Calculations on Ba<sub>2</sub>Sb<sub>2</sub>Sr (P3m1) with DFT (r2SCAN) yield a magnetization M of 0.0 Bohr magnetons per atom.

With DFT (r2SCAN), we obtain for AsLiRu<sub>4</sub>V<sub>2</sub> (P4/mmm) a volume per atom of 13 Å^3/atom.

When CaPtGe (Pnma) is measured, the volume is 19.59 Å³/atom (diffraction). With DFT (r2SCAN), we obtain for CaPtGe (Pnma) a volume per atom of 20 Å^3/atom.

In the lab, NH4F (P63mc) shows a formation enthalpy of -463.96 kJ/mol (solid, 298 K). Calculations on NH4F (P63mc) with hybrid DFT (HSE06) yield a ΔE<sub>f</sub> of -1.0 eV per atom.

With DFT-PBE, we obtain for B<sub>4</sub>Dy<sub>2</sub>OsRe (Pmn2<sub>1</sub>) a volume per atom of 13 Å^3/atom.

Calculations on F<sub>12</sub>Li<sub>2</sub>V<sub>5</sub> (R-3) with DFT-PBE yield a maximum on-site magnetic moment of 2.25 Bohr magnetons, a spontaneous magnetization of 0.00 T and a lowest energy among non-FM spin configurations, referenced to FM of -65.4 meV per magnetic atom.

With r²SCAN+U+rVV10, we obtain for Br<sub>4</sub>MnMo (P-42c) a volume per atom of 31 Å^3/atom.

With DFT (r2SCAN), we obtain for Cs3YF6 (R-3c) a ΔE<sub>f</sub> of -3.6 eV per atom.